Benchmark for LiGe (I41/a)

Lattice constant a. Calculations give 9.887 Å with PBE. Measurements give 9.764 Å (293 K, diffraction) and 9.75 Å.

Density. Calculations give 3.87 g/cm³ with HSE06, 3.752 g/cm³ with PBE, 3.87 g/cm³ with r2SCAN, 3.91 g/cm³ with r²SCAN+rVV10 and 3.93 g/cm³ with PBEsol. Measurements give 3.75 g/cm³.

Volume. Calculations give 17.07 Å³/atom with r2SCAN, 17.48 Å³/atom with PBE, 16.89 Å³/atom with r²SCAN+rVV10, 17.08 Å³/atom with HSE06, 16.68 Å³/atom with PET-OMAD-S (machine-learned potential) and 16.83 Å³/atom with PBEsol. Measurements give 17.23 Å³/atom (293 K, diffraction).

Lattice constant c. Calculations give 5.763 Å with PBE. In the lab it is 5.784 Å (293 K, diffraction) and 5.8 Å (tetragonal).